Compound & Space group & System & Theory & Remark & Result & experiment \\
\hline
YGe$_3$ & Cmcm, no. 63 & -1% uniaxial strain along [010] & r²SCAN & - & cell volume per atom 20.6 Å^3/atom & - \\
CoNiFe & Imm2, no. 44 & - & EAM (force field) & without LO-TO splitting & highest Γ-point phonon frequency 265 cm^-1 & - \\
ordered Sn$_{0.5}$Ge$_{1.5}$C & Cm, no. 8 & at 4 GPa & r²SCAN & - & longest Ge–X distance (X = first-shell neighbor) 2.038 angstrom; volumetric strain -3.662 % & - \\
Li2YO6I & R-3 & at 8 GPa & r²SCAN & - & lattice parameter a 5.028 angstrom; lattice constant c 14.89 angstrom; ρ 4.977 g/cm3; avg. NN distance r$_{NN}$ 1.903 angstrom; shortest Li–neighbor distance in the first coordination shell 1.895 angstrom; longest Li–X distance (X = first-shell neighbor) 1.895 angstrom & - \\
Mg$_2$Cd$_2$ZnS$_5$ & Imm2, no. 44 & - & M06-SX & - & calculated E$_{gap}$ 3.19 eV & - \\
Ti2Ru3Bi2 & R3m & on the lattice of Ti2Ru3Sb2 & PET-MAD-S 1.6 (machine-learned potential) & - & lowest zone-center optical phonon frequency (negative if imaginary) 94.78 cm^-1 & - \\
rhombohedral BaTiO3 & R3m & +0.75% uniaxial strain along [11-20] & GGA-PBEsol & - & cell volume per atom 12.7 Å^3/atom & unstrained BaTiO3 (R3m): volume = 12.85 Å³/atom (diffraction) \\
MoRuAu & Fmm2, no. 42 & - & r²SCAN & - & cell volume per atom 15.7 Å^3/atom & - \\
Ba$_3$Bi$_4$O$_9$ & R32, no. 155 & - & GGA-PBEsol & doubtful & average electron effective mass 0.38 m₀ & - \\
Lu$_3$C & Immm, no. 71 & on the lattice of Y3C & HSE & - & calculated E$_{gap}$ 0.00 eV & - \\
CaAu2O4 & I41/a & - & HISS+SOC & - & cell volume per atom 12.9 Å^3/atom & volume = 12.86 Å³/atom (diffraction) \\
CaZrIr$_2$ & P4/mmm, no. 123 & - & r2SCAN+SOC & - & cell volume per atom 18.8 Å^3/atom & - \\
InGaAl4N3P3 & Cm & -3% uniaxial strain along [100] & SevenNet-l3i5 (machine-learned potential) & - & cell volume per atom 15.7 Å^3/atom & - \\
Pd$_5$Ag$_3$ & Cmmm, no. 65 & +0.8% uniaxial strain along [010] & GGA-PBEsol & - & cell volume per atom 15.3 Å^3/atom & - \\
Na$_2$Li$_2$TiO$_4$ & C2/m, no. 12 & - & r²SCAN & - & cell volume per atom 10.9 Å^3/atom & - \\
Na2TeBr3Cl3 & Cm & - & r²SCAN & - & directionally averaged hole effective mass (harmonic mean) 2.767 m₀ & - \\